DFT results

[DFT-PBE] TiWO5 (Pmn21, orthorhombic), ε_biax = -1.5% in the (100) plane: average volume per atom = 13.3 Å³ per atom
[DFT-PBEsol] Pb2CdSn3Te6 (P4/mmm, tetragonal), +1% axial strain in the [110] direction: average volume per atom = 31.3 Å³ per atom
[PET-MAD-S 1.6 (machine-learned potential)] ilmenite-type CaSnO3, external pressure of 3 GPa: average volume per atom = 13.1 Å³ per atom; vs measured: CaSnO3 (R-3) at ambient pressure: volume = 13.29 Å³/atom (diffraction)
[DFT-PBEsol] InAlN2 (P-4m2, tetragonal): average volume per atom = 12.8 Å³ per atom
[DFT-PBEsol] Sn6SSe3Te2 (C2/m, monoclinic), ε_biax = +2.4% in the (001) plane: average volume per atom = 28.1 Å³ per atom
[PET-MAD-S 1.6 (machine-learned potential)] anhydrite (CaSO4) (Cmcm): average volume per atom = 12.7 Å³ per atom; vs measured: volume = 12.73 Å³/atom (diffraction)
[DFT-PBE] GaAlO3 (Cm, monoclinic), external pressure of 20 GPa: average volume per atom = 8.9 Å³ per atom
[GFN1-xTB (tight binding)] TiN, ε_biax = -1.5% in the (110) plane: average volume per atom = 9.0 Å³ per atom; vs measured: unstrained TiN (Fm-3m): volume = 9.51 Å³/atom (diffraction)
[DFT-r2SCAN] Au3TaS2Te2 (Cmm2, orthorhombic), ε_biax = -1.6% in the (010) plane: average volume per atom = 27.8 Å³ per atom
[vdW-DF-cx] IrRhNiAl3 (P3m1, trigonal): average volume per atom = 13.1 Å³ per atom
[rSCAN] Pt: average volume per atom = 15.3 Å³ per atom; vs measured: volume = 15.08 Å³/atom (diffraction)
[DFT-PBEsol] ScYAl2O6 (P4/mmm, tetragonal): average volume per atom = 9.7 Å³ per atom
[MACE-MPA-0 (machine-learned potential)] PtCd2 (Fm-3m, cubic): average volume per atom = 22.3 Å³ per atom
[MACE-MPA-0 (machine-learned potential)] MnFe2PtNi8 (Pmmm, orthorhombic): average volume per atom = 11.7 Å³ per atom
[MACE-MPA-0 (machine-learned potential)] TiVO4 (Pmn21, orthorhombic), ε_biax = +1% in the (001) plane: average volume per atom = 10.6 Å³ per atom
[SevenNet-0 (machine-learned potential)] TlAs (Pm-3m, cubic): average volume per atom = 25.1 Å³ per atom
[PET-OMAD-S (machine-learned potential)] hcp Pd (P63/mmc): average volume per atom = 14.6 Å³ per atom; vs measured: Pd (Fm-3m): volume = 14.71 Å³/atom (diffraction)
[DFT-PBEsol] Zr2TaNb2N5 (R3m, rhombohedral): average volume per atom = 11.0 Å³ per atom
[DFT-PBE] Sr2Tl2NP (Pmmm, orthorhombic), external pressure of 0.5 GPa: average volume per atom = 29.0 Å³ per atom
[MACE-MPA-0+D3(BJ) (machine-learned potential)] Ga2TeSe (R3m, rhombohedral): average volume per atom = 27.0 Å³ per atom
[DFT-PBEsol] millerite (NiS) (R3m, rhombohedral), ε_biax = +1% in the (0001) plane: average volume per atom = 13.4 Å³ per atom; vs measured: unstrained NiS (R3m): volume = 14.02 Å³/atom (diffraction)
[DFT-r2SCAN] La2PN (P4/mmm, tetragonal): average volume per atom = 23.6 Å³ per atom
[rVV10] SnSi4C3Ge2 (P3m1): average volume per atom = 15.4 Å³ per atom
[DFT (LDA)] ZrN (F-43m, cubic): average volume per atom = 14.7 Å³ per atom; vs measured: ZrN (Fm-3m): volume = 11.99 Å³/atom (diffraction)
[Stillinger-Weber (force field)] Cd2SSe (P3m1, trigonal), ε_biax = +1.5% in the (11-20) plane: average volume per atom = 26.8 Å³ per atom
[GFN1-xTB (tight binding)] w-BN, ε_biax = +1.6% in the (11-20) plane: average volume per atom = 6.1 Å³ per atom; vs measured: unstrained BN (F-43m): volume = 5.91 Å³/atom (diffraction)
[DFT-r2SCAN] KAgBr2 (P-3m1, trigonal): average volume per atom = 29.3 Å³ per atom
[DFT-PBEsol] SnGe3Si2N8 (Pm): average volume per atom = 12.4 Å³ per atom
[LAK] Au3Cu3Sn2 (R-3m, rhombohedral): average volume per atom = 18.0 Å³ per atom
[PET-OMAD-S (machine-learned potential)] LaPd2Sb2 (P4/nmm, tetragonal): average volume per atom = 22.3 Å³ per atom
[rev-vdW-DF2] Sn4AsF4Cl (Cm): average volume per atom = 21.2 Å³ per atom
[MACE-MPA-0 (machine-learned potential)] PbTe (Pm-3m): average volume per atom = 32.0 Å³ per atom; vs measured: PbTe (Fm-3m): volume = 33.60 Å³/atom (diffraction)